Calculated properties

According to GFN1-xTB (tight binding), Al4P3As [I-42m] (+1.2% uniaxial strain along [001]) has an average volume per atom of 22 Å^3/atom. According to DFT-r2SCAN, Al3GaP2AsSb [Pmm2, no. 25] has an average volume per atom of 23 Å^3/atom. According to HSE06+D3, As2Se3 (arsenic selenide) [P-3m1, no. 164] (+2.4% biaxial strain in the (0001) plane) has an average volume per atom of 24 Å^3/atom. In experiments on unstrained As2Se3 (P21/c), the volume is 25.93 Å³/atom (diffraction). According to PET-OMAD-S (machine-learned potential), Hf2N2S [P63/mmc, no. 194] has an average volume per atom of 14 Å^3/atom. At the DFT-HSE06 level, La2Rh4NiPdB2 [I4/mmm, no. 139] (+1.5% uniaxial strain along [001]) shows an average volume per atom of 15 Å^3/atom. At the MS-B86bl level, Rb2PbCl6 (rubidium hexachloroplumbate) [Fm-3m, no. 225] shows an average volume per atom of 36 Å^3/atom. Experimentally, it has a volume of 29.63 Å³/atom (diffraction). According to DFT-r2SCAN, BaCaIrAgN [Imma, no. 74] has an average volume per atom of 22 Å^3/atom. According to r2SCAN+rVV10, Hg2SnGeAs2P2 [C2, no. 5] has an average volume per atom of 25 Å^3/atom. According to PET-OMat-S+D3(BJ) (machine-learned potential), ZrPt3S8 [P-3m1] has an average volume per atom of 19 Å^3/atom. At the MACE-MPA-0 (machine-learned potential) level, Y2Pt3Cu [R-3m, no. 166] shows an average volume per atom of 18 Å^3/atom. At the optB88-vdW level, InB5P4As2 [P3m1] shows an average volume per atom of 15 Å^3/atom. At the DFT-r2SCAN level, ordered Ge0.5Si3.5C [R3m, no. 160] (-3% biaxial strain in the (0001) plane) shows an average volume per atom of 16 Å^3/atom.